r2SCAN predicts that monoclinic lanthanum(III) phosphate (remark: without LO-TO splitting) has a top optical phonon of 1085 cm⁻¹. Experiment gives it a highest zone-centre phonon of 1092 cm⁻¹ (powder, 295 K, infrared absorption). PBEsol predicts that lead metastannate (space group R3c) (remark: without LO-TO splitting) has a top optical phonon of 708 cm⁻¹.